According to PET-OMat-S (machine-learned potential), HfW2VSi4 [Pm] (remark: without LO-TO splitting) has a highest Γ-point phonon frequency of 444 1/cm.
At the MACE-MPA-0 (machine-learned potential) level, L12 CuNi3 (pressurized to 6 GPa) (remark: without LO-TO splitting) shows a highest Γ-point phonon frequency of 282 1/cm.
At the PET-OMat-S (machine-learned potential) level, ScAg3C [Pm-3m] (remark: without LO-TO splitting) shows a highest Γ-point phonon frequency of 437 1/cm.
According to PET-MAD-S 1.6+D3(BJ) (machine-learned potential), InB2AlP4 [Amm2] (+2% axial strain in the [001] direction) (remark: without LO-TO splitting) has a highest Γ-point phonon frequency of 676 1/cm.
According to DFT (PBE), PbSiC2 [P-4m2] (on the lattice of SnSiC2) (remark: without LO-TO splitting) has a highest Γ-point phonon frequency of 726 1/cm.
According to DFT (PBE), WPb2 [P6222] (lattice parameters set to WSn2 values) (remark: without LO-TO splitting) has a highest Γ-point phonon frequency of 176 1/cm.
According to optB88-vdW, 1T-hafnium diselenide [P-3m1] (under +0.75% shear between [11-20] and [0001]) (remark: without LO-TO splitting) has a highest Γ-point phonon frequency of 206 1/cm.
At the PET-OMAD-S (machine-learned potential) level, cubic tungsten trioxide ((110)-plane biaxial strain: -1%) (remark: without LO-TO splitting) shows a highest Γ-point phonon frequency of 624 1/cm.
Experiment gives ZrO2 (P21/c) a highest zone-centre phonon of 753 cm⁻¹ (monoclinic, powder, Raman spectroscopy). According to DFT (PBEsol), m-zirconia (remark: without LO-TO splitting) has a highest Γ-point phonon frequency of 738 1/cm.
At the SevenNet-0 (machine-learned potential) level, a sheet of WSSe (+2% biaxial strain in its plane) (remark: without LO-TO splitting) shows a highest Γ-point phonon frequency of 382 1/cm.
In experiments on HgTe (zinc blende, F-43m), the highest zone-centre phonon is 116 cm⁻¹ (film, 1.5 K, resonant Raman scattering). According to MACE-MPA-0 (machine-learned potential), cinnabar mercury telluride [P3121] (pressurized to 2 GPa) (remark: without LO-TO splitting) has a highest Γ-point phonon frequency of 163 1/cm.
According to PET-OMat-S (machine-learned potential), TaSiC2 [P63mc] (remark: without LO-TO splitting) has a highest Γ-point phonon frequency of 722 1/cm.
At the r2SCAN meta-GGA level, ZrTi3O8 [P2] (remark: without LO-TO splitting) shows a highest Γ-point phonon frequency of 809 1/cm.
According to PET-OMat-S (machine-learned potential), Na2Bi2S3Se [Imm2] (remark: without LO-TO splitting) has a highest Γ-point phonon frequency of 217 1/cm.
At the DFT (PBE) level, antifluorite Rb2Te [Fm-3m] (remark: without LO-TO splitting) shows a highest Γ-point phonon frequency of 77 1/cm.
According to DFT-LDA, a 2D sheet of zirconium monochloride (-0.8% equibiaxial in-plane strain) (remark: without LO-TO splitting) has a highest Γ-point phonon frequency of 314 1/cm.
According to PET-OMAD-S (machine-learned potential), GaBAs2 [R3m] (remark: without LO-TO splitting) has a highest Γ-point phonon frequency of 627 1/cm.
At the MACE-MPA-0 (machine-learned potential) level, Fe4CoPtNi2 [P4/mmm] (remark: without LO-TO splitting) shows a highest Γ-point phonon frequency of 235 1/cm.
At the SevenNet-l3i5 (machine-learned potential) level, CsBa2PBr2 [P-6m2] (remark: without LO-TO splitting) shows a highest Γ-point phonon frequency of 201 1/cm.
At the DFT (PBEsol) level, lanthanum lutetium oxide [R-3c] (remark: without LO-TO splitting) shows a highest Γ-point phonon frequency of 654 1/cm.
According to PET-OMat-S (machine-learned potential), TiVO4 [P2] (remark: without LO-TO splitting) has a highest Γ-point phonon frequency of 959 1/cm.
Measurements on unstrained Se (trigonal, P3121) find a highest zone-centre phonon of 237 cm⁻¹ (A1 mode, Raman scattering). At the PBE+D3(BJ) level, selenium [P3121] (+3% biaxial strain parallel to (0001), zero out-of-plane strain) (remark: without LO-TO splitting) shows a highest Γ-point phonon frequency of 205 1/cm.
According to DFT (PBEsol), Li2SrGa2 [I4/mmm] (+3% biaxial strain parallel to (001), zero out-of-plane strain) (remark: without LO-TO splitting) has a highest Γ-point phonon frequency of 324 1/cm.
At the DFT-LDA level, a 2D sheet of gallium telluride (+1.6% equibiaxial in-plane strain) (remark: without LO-TO splitting) shows a highest Γ-point phonon frequency of 288 1/cm.